DFT results

| compound | space group | case | experiment | method | remark | top optical phonon [cm-1] |
|---|---|---|---|---|---|---|
| MgCd2HgS4 | #8 | - | - | MACE-MPA-0+D3(BJ) (machine-learned potential) | without LO-TO splitting | 333 |
| ilmenite-type LiNbO3 | - | - | highest zone-centre phonon = 738 cm⁻¹ (powder, Raman scattering) | SevenNet-0+D3(BJ) (machine-learned potential) | without LO-TO splitting | 764 |
| h-BN | - | ε = +3% along [11-20], all other strain components zero | unstrained BN (hexagonal, AA' stacking, P63/mmc): highest zone-centre phonon = 1367 cm⁻¹ (infrared spectroscopy) | rev-vdW-DF2 | without LO-TO splitting | 1287 |
| Cs2LiBiCl6 | #123 | - | - | DFT-PBE | without LO-TO splitting | 256 |